First-principles data

Compound, Space group, Case, Method, Result, measured
TaNb2Au, P4/nmm, -, GGA-PBEsol, theoretical energy gap 0.00 eV, -
Mo5P6, P-62m, -, r²SCAN, elongation ratio of the Wulff shape 1; Wulff shape flatness 1; Wulff area fraction of the main facet family 39 %; weighted surface energy of the Wulff shape 1.80 J/m^2; formation energy at a particle size of 5 nm -0.313 eV per atom; Wulff shape sphericity Ψ 0.97, -
RbInO2, R-3m, (10-14)-oriented surface, the study of adsorption in HSE06+D4 (starting from r2SCAN's structures), E_ads of CO (HSE06+D4) -1.01 eV, -
La3SnN, Pm-3m, (100)-oriented surface, r²SCAN, γ_surf 0.81 J/m^2, -
BiScO4, P2/c, -, r²SCAN, ρ 6.07 g/cm^3; energy relative to the most stable decomposition products 74 meV/atom; cohesive energy of the solid 5.03 eV per atom, -
Zn13AlO14, P3, -, r²SCAN, shear modulus 43 GPa; Young's modulus of elasticity 117 GPa, -
CaGeO3 perovskite, Pnma, "ion: Mn2+, site: Ca", "r2SCAN+U, scaled to measurement", photoluminescence (PL) emission energy of divalent manganese from r2SCAN with a Hubbard U correction 2.09 eV, -
Zn2SbN3, Imm2, -, HSE, theoretical energy gap 0.98 eV, "Zn2SbN3 (alloy, P63mc): band gap 1.55 eV (film, 4.25 K, near-band-edge photoluminescence)"
Tb5NiBi2, Pnma, -, r²SCAN, formation energy from the elements -0.71 eV per atom, -
Rh3TlAl2, P4/mmm, (001)-oriented surface, RPBE, *CO adsorption energy ΔE from RPBE -0.83 eV, -
GaTeI, Pnma, -, an optimally tuned hybrid (PBE-based), SR exact-exchange weight from optimal tuning 43.8 %; ⟨r²⟩ − ⟨r⟩² of the Wannier function used for tuning 2.45 Å², -
Cs12Ag5BiCuV5Te24, F222, (010)-oriented surface, r2SCAN+rVV10, γ_surf 0.21 J/m^2, -